Calculated properties

ZrWO5 (space group Pmn21), +3.6% biaxial strain in the (010) plane, other dimensions held / PET-OMAD-S (machine-learned potential) / energy relative to the unstrained cell: 38.27 meV/atom / mean in-plane stress, positive in tension: 10.09 GPa
C2SiTa (space group Pm) / LDA / energy of formation: 0.06 eV per atom
ordered Cd0.75Hg0.25Te (space group P-43m) / HSE06@PBE / computed band gap: 1.16 eV [experiment: Cd0.75Hg0.25Te (alloy, F-43m): optical gap = 1.03 eV (film, electrodeposited, annealed at 300 C, optical absorption)]
rhodium dioxide (space group Fm-3m) / PBEsol (remark: doubtful) / energy of formation: -0.66 eV per atom [experiment: RhO2 (P42/mnm): formation enthalpy = -245 kJ/mol (extrapolated from measurements at 850 to 1,050 K, at 298 K, from a solid-state electrochemical cell's emf)]